Na4BrF3 (space group Pm-3m) by PET-MAD-S 1.6 (machine-learned potential) → Voigt–Reuss–Hill shear modulus 20.62 GPa, Hill-averaged Young's modulus 51.64 GPa, Voigt-Reuss-Hill Poisson ratio ν_VRH 0.253, isotropic aggregate V_P 4.690 km s⁻¹, transverse elastic wave velocity in the polycrystal 2.699 km s⁻¹, Θ_D (elastic) 348.5 K
L12 Ag3Au (space group Pm-3m) by PET-MAD-S 1.6 (machine-learned potential) → volume 17.6 Å3/atom
Cu2GeSe3 (space group Cc), (010) surface, 17.9 Å film by DFT-r2SCAN → specific surface energy 0.42 J m-2
Al1 As1 Ga2 Sb2 (space group P3m1) by DFT-PBEsol → Voigt–Reuss–Hill shear modulus 30.99 GPa, Hill-averaged Young's modulus 78.75 GPa, elastic modulus C11 101.8 GPa, elastic modulus C12 37.71 GPa, elastic modulus C13 30.79 GPa, elastic modulus C33 113.0 GPa
Ba2 Cu1 Hg1 O4 (space group P4/mmm), Ag_Cu defect, 1-in-4 replacement by DFT-PBEsol → lattice parameter along the a axis 3.929 angstrom, unit-cell parameter c 9.574 angstrom, mean distance between the dopant and its 4 nearest neighbours 2.068 angstrom, relative change in volume per atom 2.436 %
Al1 Ga1 O3 (space group P-1), neutral V_O defect (4-fold site), 30-atom supercell, elemental reference states by DFT-PBE → defect formation enthalpy ΔH_f 4.33 eV
Bi3 Sb1 Te6 (space group Cm), isolated sheet, 1L nanosheet by PBE+D4 (remark: doubtful) → IP 5.31 eV
Pb3STe2 (space group Fmmm) by PBE0@PBE → calculated VBM–CBM gap 1.19 eV
α-cristobalite-like CO2, (001)-oriented surface, d_slab = 7.0 Å by MACE-MPA-0 (machine-learned potential) → specific surface energy -0.45 J m-2
chalcopyrite CuGaSe2 (space group I-42d), (110) surface, 6.0 Å film by HSEsol → calculated lowest direct band-gap energy E_dir 1.902 eV; vs measured: bulk CuGaSe2 (chalcopyrite, I-42d): band gap 1.67 eV (direct)
Al2 In2 N5 Sc1 (space group R3m) by SevenNet-0+D3(BJ) (machine-learned potential) → bulk modulus K 162 GPa
anticotunnite Na2S, (001)-oriented surface, d_slab = 12.5 Å by HSE06@PBE → calculated VBM–CBM gap 2.89 eV
L12 Fe3Pt (space group Pm-3m) by DFT-PBE → volume 13.0 Å3/atom; vs measured: volume 14.49 Å³/atom (diffraction)
Fe1 O1 (space group P4_2/mmc), (101)-oriented surface, d_slab = 4.8 Å by DFT-PBEsol (remark: not the ground state) → magnetic moment per atom 1.46 μB/atom
hexagonal GaTe, isolated sheet, thickness of 3 layers by HSE06@PBE → calculated VBM–CBM gap 1.00 eV; vs measured: GaTe (P63/mmc): smallest direct gap 1.45 eV (film, optical transmission)
B1 Ni2 (space group I4/mcm) by DFT-PBEsol → lattice parameter along the a axis 4.920 angstrom, unit-cell parameter c 4.210 angstrom; vs measured: a = 4.99, c = 4.244 Å (CuAl2 type)
VN (space group P63/mmc) by PET-MAD-S 1.6 (machine-learned potential) → volume 8.6 Å3/atom; vs measured: VN (Fm-3m): volume 8.82 Å³/atom (293 K, diffraction)
KHS (space group P21/m), (110) surface, 9.5 Å film by PBE+D3 (remark: doubtful: it includes the strain energy of another functional's geometry) → specific surface energy 0.22 J m-2
B2 CsI, (110)-oriented surface, d_slab = 9.6 Å by DFT-PBEsol → mean NN distance 3.874 angstrom, vertical distance between the film's topmost and bottommost nuclei 6.362 angstrom, separation of the closest pair of atoms 3.848 angstrom
Nb1 O8 Sc2 Ta1 (space group Cm) by DFT (LDA) → m_h* (harmonic average over directions) 6.914 m_0
Mo3 W1 (space group P4/mmm) by DFT-PBE → calculated VBM–CBM gap 0.00 eV
C2 Co1 Y1 (space group Amm2) by PET-OMat-S (machine-learned potential) → volume 12.0 Å3/atom
Ge1 Si3 W2 (space group Amm2) by rev-vdW-DF2 → D(E) averaged from about 0.4 eV below to about 0.4 eV above E_F 0.167 states/eV per atom
Mo1 Na2 O4 (space group I4_1/amd), Mn_Na defect, 1-in-8 replacement by DFT-r2SCAN → total magnetization of the cell 4.001 μ_B, largest atomic spin magnetic moment 4.416 μ_B